tetragonal SrTiO3: theory against experiment

Volume
- expt.: 11.84 Å³/atom (diffraction)
- calculated, SevenNet-l3i5+D3(BJ) (machine-learned potential): 11.99 Å³/atom
- calculated, DFT (r2SCAN): 11.92 Å³/atom
- calculated, revTPSS: 12.11 Å³/atom
- calculated, DFT-PBE: 12.22 Å³/atom
- calculated, DFT (LDA): 11.49 Å³/atom
- calculated, r2SCAN+U+rVV10: 11.85 Å³/atom
- calculated, MS-B86bl: 12.27 Å³/atom
- calculated, MACE-MPA-0 (machine-learned potential): 12.25 Å³/atom
- calculated, PBE+U: 12.36 Å³/atom
- calculated, DFT-PBEsol: 11.8 Å³/atom
- calculated, hybrid DFT (HSE06): 11.81 Å³/atom
- calculated, WC: 11.85 Å³/atom
- calculated, CHGNet 0.3.0+D3(BJ) (machine-learned potential): 11.99 Å³/atom
- calculated, SevenNet-0+D3(BJ) (machine-learned potential): 12 Å³/atom

Static dielectric constant
- expt.: 25460 (perovskite, single crystal, fit to experimental dielectric data)
- expt.: 20000 (tetragonal perovskite, 4 K, low-temperature saturation value, quantum paraelectric)
- calculated, PBEsol+U+D3(BJ)-ATM: 86.57
- calculated, DFT (LDA): 312

Lattice constant c
- expt.: 7.798 Å (tetragonal, below 105 K)
- calculated, hybrid DFT (HSE06): 7.796 Å
- calculated, DFT-PBEsol: 7.815 Å
- calculated, DFT (r2SCAN): 7.838 Å
- calculated, DFT (LDA): 7.751 Å
- calculated, DFT-PBE: 7.898 Å